Computed values

vdW-DF run on lithium magnesium mercury germanide Li4MgHg2Ge (R3m, rhombohedral) finished: calculated band gap = 0.00 eV
PBEsol run on tantalum titanium silicide TaTi3Si4 (Pmmm, orthorhombic), neutral Ti-on-Ta antisite, 32-atom supercell finished: average displacement of first-nearest-neighbor atoms away from the defect site = -0.022 Å, max. displacement of host atoms = 0.044 Å
HSE06@PBE run on alpha-quartz SiO2 (P3221), (0001) surface, 5.5 Å film finished: calculated min. direct gap = 5.392 eV; vs experimental value: bulk SiO2 (P42/mnm): optical gap 8.75 eV (single crystal, 290 K, optical absorption threshold)
HSE06@PBE run on Na2ZnGeO4 (C2/m, monoclinic), (010)-oriented surface, 4.5 Å thick film finished: calculated min. direct gap = 2.548 eV
PBE run on indium arsenide InAs, (110) thin film, approx. thickness 9 Å, Sb instead of the outermost As finished: ionization energy = 4.43 eV
HSEsol run on CrOCl (Pmmn, orthorhombic), 2D sheet, layer count 2 finished: magnetic moment = 1.00 Bohr magnetons per atom
PBE run on Ru2PAs (Pmc21), (010) surface, 19.5 Å film finished: mean nearest-neighbour distance = 2.305 Å, vertical distance between the film's topmost and bottommost nuclei = 18.14 Å, shortest nearest-neighbor distance = 2.195 Å
PBEsol run on CuAu-ordered InGaSb2 finished: volume per atom = 31.5 Å3/atom
PBE0@PBE run on zirconium oxide ZrO2, (100) thin film, approx. thickness 8 Å, Se instead of the outermost O finished: E_vac − E_CBM = 3.54 eV
PBE run on In, (001) film, about 11 Å thick, with Sn for the outermost In finished: calculated band gap = 0.00 eV
PBEsol run on ZnSn2O5 (Cmcm) finished: volume per atom = 13.2 Å3/atom
PBE+D3(BJ) run on NbMoS4 (P-6m2), Sc substituting for Nb, 1 in 4 finished: lattice parameter a = 3.249 Å, cell parameter along the c axis = 11.97 Å, ⟨d_NN⟩ (dopant site, 6-fold coordination) = 2.508 Å, relative change in volume per atom = 1.651 %
PET-MAD-S 1.6 (machine-learned potential) run on Sn2AsI (R-3m, rhombohedral) finished: volume per atom = 31.2 Å3/atom
PBEsol run on tungsten phosphide WP (P-6m2, hexagonal), S-on-P substitution, S doping level: 5.56% finished: lattice parameter a = 3.215 Å, cell parameter along the c axis = 3.193 Å, ⟨d_NN⟩ (dopant site, 6-fold coordination) = 2.446 Å, relative change in volume per atom = -0.062 %
r2SCAN run on Ga3Al2InN3P3 (P31m), neutral P vacancy (next to 1 Al and 3 Ga), 36-atom cell finished: calculated HOMO-LUMO gap = 0.000 eV
PBEsol0 run on zinc-blende SiGe (F-43m) (remark: doubtful: it includes the strain energy of another functional's geometry) finished: ΔH_mix from the Fd-3m end members Si and Ge = 19.57 meV/atom
r2SCAN run on NbFeSb half-Heusler, (110)-oriented surface, 16.8 Å thick film (remark: doubtful) finished: γ_surf = 2.12 J m⁻²
r2SCAN run on cubic Li3Bi, Pb-on-Li substitution (next to 4 Bi and 4 Li), 1 of 24 replaced (remark: doubtful) finished: total magnetic moment per cell = 0.333 μ_B, largest atomic spin magnetic moment = 0.019 μ_B
PBEsol run on scandium indium gallium oxide Sc2InGaO6 (R3, rhombohedral), Cd-on-Ga substitution, 1 of 4 replaced finished: total magnetic moment per cell = 1 μ_B, largest atomic spin magnetic moment = 0.108 μ_B
SevenNet-0 (machine-learned potential) run on iridium cobalt silicide IrCoSi2 (P21, monoclinic), (001)-oriented surface, 9.2 Å thick film finished: γ_surf = 0.69 J m⁻²
PBE run on Si3C2Ge (C2221, orthorhombic) (remark: doubtful: it includes the strain energy of another functional's geometry) finished: formation energy from the elements = 0.18 eV per atom
HSE06 run on RbKBrI (R3m, rhombohedral), S-on-Br substitution, 1 of 7 replaced finished: calculated largest E_g near the Fermi energy = 3.093 eV, calculated HOMO-LUMO gap = 1.858 eV, total magnetic moment per cell = 1 μ_B, largest atomic spin magnetic moment = 0.509 μ_B
PBE run on t-HfO2, (100)-oriented surface, 7.1 Å thick film finished: E_vac − E_CBM = 2.19 eV; vs experimental value: HfO2 (phase not stated): electron affinity 2.7 eV
SCAN run on Al2AsSb (R3m), (11-20) surface, 8.5 Å film finished: E_vac − E_CBM = 4.17 eV
rev-vdW-DF2 run on strontium palladium oxide Sr2PdO3, (001) thin film, approx. thickness 13 Å, Ba instead of the outermost Sr finished: ionization energy = 2.38 eV
PBEsol run on Ni, (111)-oriented surface, 4.0 Å thick film finished: γ_surf = 2.27 J m⁻²; vs experimental value: Ni (Fm-3m): mean surface energy 2.28 J/m²
r2SCAN run on SnS2 (Fd-3m) (remark: doubtful: it includes the strain energy of another functional's geometry) finished: formation energy from the elements = -0.51 eV per atom; vs experimental value: SnS2 (berndtite, P-3m1): formation enthalpy -40 kcal/mol, or -0.578 eV/atom
PBE run on intermetallic CaMn2Pb2 (I4/mmm, tetragonal) (remark: not the ground state) finished: volume per atom = 25.5 Å3/atom
PBE run on manganese cobalt germanide MnCo2Ge (Fm-3m, cubic) finished: DOS within ~0.4 eV of E_F = 0.387 states/eV per atom, largest atomic spin magnetic moment = 3.055 μ_B; vs experimental value: ordered moment 3.25 μB (for Mn, XMCD)
PBEsol run on intermetallic FePt2Ni2 (R-3m, rhombohedral), (10-11)-oriented surface, 6.9 Å thick film finished: DOS within ~0.2 eV of E_F = 1.443 states/eV per atom, spin polarization around the Fermi energy = -39.40 %, largest atomic spin magnetic moment = 2.776 μ_B
PBEsol run on intermetallic FePtPd2Ni2 (C2, monoclinic), (100)-oriented surface, 6.5 Å thick film finished: calculated band gap = 0.00 eV
WC run on InBNSb (P3m1), under -1.2% of biaxial strain in the (0001) plane (on the ordered crystal's own axes) finished: DOS within ~0.4 eV of E_F = 0.144 states/eV per atom